Task: estimate the PBEsol+DMFT result for C substituting for O in Cu6InO8 (Fm-3m) (12.5% C).
Answer: largest lasting moment of a d shell in the paramagnet 0.774 μB and largest instantaneous moment of a d shell 0.929 μB

Task: estimate the r2SCAN+SOC result for Pd12AgSn3 (P4/mmm).
Answer: density of states within about 0.4 eV of the Fermi level 0.644 states/eV per atom

Q: What does SOGGA give for a neutral Si-on-Co antisite in Hf2ZrCo4Si4 (Immm) (supercell of 33 atoms)?
A: The density of states within about 0.4 eV of the Fermi level is 0.564 states/eV per atom.

Q: What does r2SCAN give for a neutral vacancy on the O sublattice in IrCoPbO6 (P312) (supercell of 27 atoms) (remark: doubtful: the cells may be in different spin or electronic states, so their differences needn't come from the stated change)?
A: The net spin moment of the cell is 5.614 μB.

Q: What does PBEsol give for the (100) HfTi2N surface (Cmmm) (d_slab = 6.8 Å)?
A: The density of states within about 0.2 eV of the Fermi level is 1.114 states/eV per atom.

Task: estimate the TASK result for a neutral Se-on-Br antisite (site 1 of 2) in Tl2SeBr6 (I4/m) (supercell of 36 atoms).
Answer: net spin moment of the cell 1 μB and largest spin moment on one atom 0.353 μB

In experiments on bulk Ca3N2 (α, anti-bixbyite, Ia-3), the band gap is 1.55 eV.
Q: What does r2SCAN+rVV10 give for the (11-20) tricalcium dinitride surface (P-3m1) (d_slab = 7.7 Å)?
A: The theoretical band gap is 0.9 eV.

Q: What does PBEsol give for a neutral vacancy on the In sublattice (site 2 of 3) in Ag4CuIn3 (P3m1) (32-atom supercell, referenced to the pure elements) (remark: doubtful: the cells may differ in a second way, such as a distortion that only some of them made, so their differences needn't come from the stated change)?
A: The defect formation energy is 0.4 eV.

Task: estimate the PBEsol result for the (11-20) surface of KNaPH (P3m1) (12.4 Å film).
Answer: electron affinity 1.8 eV

Task: estimate the PBEsol result for Ge incorporated on the In sublattice in L21 ErCu2In (1 out of 8).
Answer: density of states within about 0.4 eV of the Fermi level 1.505 states/eV per atom, spin polarisation near the Fermi level -74.36 %, net spin moment of the cell 21.09 μB and largest spin moment on one atom 2.603 μB

Task: estimate the r2SCAN result for the (0001) MgNiO3 surface (R-3) (d_slab = 9.0 Å).
Answer: theoretical smallest direct gap 1.792 eV

Q: What does PBEsol+DMFT give for Ni8N (Fm-3m)?
A: The largest lasting moment of a d shell in the paramagnet is 0.577 μB, the largest instantaneous moment of a d shell is 1.061 μB and the mass enhancement of the quasiparticles is 2.434.

Task: estimate the r2SCAN+SOC result for the (11-20) surface of Ca5ZnPb3 (P63/mcm) (9.4 Å film).
Answer: theoretical band gap 0.0 eV

Experiment gives Cu2ZnGeS4 (I-4) a band gap of 2.25 eV (single crystal, spectroscopic ellipsometry at room temperature).
Task: estimate the HSE06 result for kesterite Cu2ZnGeS4 (I-4).
Answer: theoretical widest gap near the Fermi level 1.962 eV and theoretical gap between filled and empty levels 1.962 eV

Task: estimate the vdW-DF result for the (010) Ba2ZnAl2 surface (Immm) (d_slab = 6.8 Å).
Answer: work function 2.0 eV

Q: What does LDA give for I incorporated on the Te sublattice (site 1 of 2) in Y8BTe4Se3 (R-3m) (1 out of 8)?
A: The density of states within about 0.4 eV of the Fermi level is 0.393 states/eV per atom.